Task: estimate the PBE+D3(BJ) result for monoclinic PtTiSe4 (#10).
Answer: volume 21 Å3/atom

Q: What does PET-OMat-S (machine-learned potential) give for orthorhombic Ga2ZnTe4 (#40)?
A: The volume is 32 Å3/atom.

Task: estimate the MACE-MPA-0 (machine-learned potential) result for ZrTiSi2 (P21/m).
Answer: volume 16 Å3/atom

Task: estimate the MACE-MPA-0+D3(BJ) (machine-learned potential) result for cubic AlSb.
Answer: volume 29 Å3/atom
In experiments on AlSb (F-43m), the volume is 28.86 Å³/atom (diffraction).

Q: What does DFT (PBEsol) give for monoclinic Co5Ru (#12) (biaxially strained by -1% in the (100) plane)?
A: The volume is 11 Å3/atom.

Q: What does SevenNet-l3i5 (machine-learned potential) give for rhombohedral Co8WTi3 (#160)?
A: The volume is 12 Å3/atom.

Q: What does rigid-ion Morse (force field) give for monoclinic SnAl4O8 (#12)?
A: The volume is 10 Å3/atom.

Task: estimate the DFT (PBEsol) result for hexagonal MoSiC2 (#186) (-1% uniaxial strain parallel to [0001]).
Answer: volume 11 Å3/atom

Q: What does DFT (PBEsol) give for orthorhombic W3Ge2Si4 (#42) (biaxially strained by -0.8% in the (010) plane)?
A: The volume is 14 Å3/atom.

Task: estimate the DFT (LDA) result for trigonal Ga4TeSeS2 (#156) (biaxially strained by -0.8% in the (0001) plane).
Answer: volume 23 Å3/atom

Q: What does PET-MAD-S 1.6 (machine-learned potential) give for tetragonal ordered K0.5Na1.5Ga3 (#107) (biaxially strained by +1.5% in the (001) plane)?
A: The volume is 25 Å3/atom.

Task: estimate the DFT (PBEsol) result for 21R-SiC.
Answer: volume 10 Å3/atom
Measurements on SiC (P3m1) find a volume of 10.34 Å³/atom (diffraction).

Q: What does DFT (PBEsol) give for trigonal AlInScN3 (#156)?
A: The volume is 11 Å3/atom.

Task: estimate the DFT (PBE) result for tetragonal CoFeB2 (#119) (biaxially strained by -0.75% in the (001) plane).
Answer: volume 8 Å3/atom

Q: What does PET-OMat-S (machine-learned potential) give for monoclinic Ti2Zr2Si3Ge (#6) (biaxially strained by +2.4% in the (100) plane)?
A: The volume is 17 Å3/atom.

Q: What does DFT (PBEsol) give for orthorhombic W2NbSi6 (#69) (+2% uniaxial strain parallel to [001])?
A: The volume is 14 Å3/atom.

Task: estimate the PBE+U result for KMn7O12 (Im-3).
Answer: volume 10 Å3/atom

Task: estimate the rigid-ion Morse (force field) result for Sn3GeO8 (Immm) (+1.5% biaxial strain in the (100) plane).
Answer: volume 12 Å3/atom

Q: What does PET-OMAD-S (machine-learned potential) give for CdZnTiSe4 (I-4) (-1.5% biaxial strain in the (001) plane)?
A: The volume is 25 Å3/atom.

Task: estimate the MACE-MPA-0 (machine-learned potential) result for Hg2PF (R3m) (at 6 GPa).
Answer: volume 18 Å3/atom

Task: estimate the DFT (PBEsol) result for tetragonal GeBiSbSe4 (#119) (under 1.5 GPa).
Answer: volume 26 Å3/atom

Task: estimate the GFN1-xTB (tight binding) result for NbWS3Se (C2/m) (remark: doubtful: the cells may differ in a second way, such as a distortion that only some of them made, so their differences needn't come from the stated change).
Answer: volume 17 Å3/atom

Task: estimate the SevenNet-0 (machine-learned potential) result for tetragonal SnAlPr (#109).
Answer: volume 26 Å3/atom

Task: estimate the PET-OMat-S (machine-learned potential) result for cubic Zn2Pt (#225).
Answer: volume 18 Å3/atom